trigonal Ga2InP3 in P3m1 by LDA -> conduction-band effective mass 0.08 mₑ
tetragonal Cu2Mg in I4/mmm, +3% [100] uniaxial strain, lateral dimensions fixed by WC -> computed band gap Eg 0.00 eV; vs experiment: unstrained Cu2Mg (Fd-3m): band gap = 0 eV (metallic, no gap)
monoclinic GaInN8Y6 in C2/m by PBE -> mean In-site bond distance (CN = 6) 2.375 Å
orthorhombic NbO4V in Cmmm, (001) in-plane biaxial strain of +0.5% by PBE -> density of states N(E) averaged over approximately EF ± 0.2 eV 0.557 states/eV per atom, spin polarisation of the electronic states near the Fermi level 83.56 %, maximum site-projected spin moment 1.572 Bohr magnetons, strain energy Es 0.507 meV per atom, average in-plane normal stress (+ tensile, − compressive) 1.676 GPa
SrHfS3 in Pm-3m by LAK -> bulk modulus B 82 GPa
rhombohedral CdMg4S4Te in R3m by PET-OMat-S (machine-learned potential) -> volume 25.5 Å³ per atom
MgZnO2 in Cm, Cm order with 44% unlike pairs by PBEsol -> ρ 4.261 g cm⁻³, average nearest-neighbor distance ⟨dNN⟩ 1.969 Å, a-axis length 11.77 Å, lattice parameter b 3.269 Å, c-axis length 7.621 Å, conventional unit cell angle β 103.9 degrees
monoclinic Bi3SbSeTe5 in Cm by GFN1-xTB (tight binding) -> lowest optical phonon frequency at Γ (imaginary shown as negative) 28.10 cm^-1
AlF3 in Pm-3m by PBE -> volume 12.1 Å³ per atom; vs experiment: AlF3 (R-3c): volume = 10.92 Å³/atom (diffraction)
trigonal C2GaV in P3m1, (0001) in-plane biaxial strain of +2% by PET-OMAD-S (machine-learned potential) -> volume 12.1 Å³ per atom
orthorhombic AsBIn2P2 in Imm2 by HSE06@PBE -> computed minimum vertical band gap 1.421 eV
monoclinic ordered Sn0.1Ge0.8Si0.1 in Cm by PBEsol -> computed band gap Eg 0.00 eV